molybdenum(IV) telluride (MoTe2) (P-6m2, hexagonal) by r2SCAN+rVV10 → mean atomic volume 28.4 Å³/atom; vs lab value: MoTe2 (P63/mmc): volume = 24.96 Å³/atom (diffraction)
LiF (Fm-3m) by r2SCAN meta-GGA → mean atomic volume 7.9 Å³/atom; vs lab value: volume = 8.17 Å³/atom (diffraction)
gallium mononitride (GaN) (Cmc21, orthorhombic) by r2SCAN meta-GGA → mean atomic volume 11.4 Å³/atom; vs lab value: GaN (P63mc): volume = 11.52 Å³/atom (diffraction)
BeCu2GeTe4 (I-4, tetragonal) by PBEsol0 → mean atomic volume 24.8 Å³/atom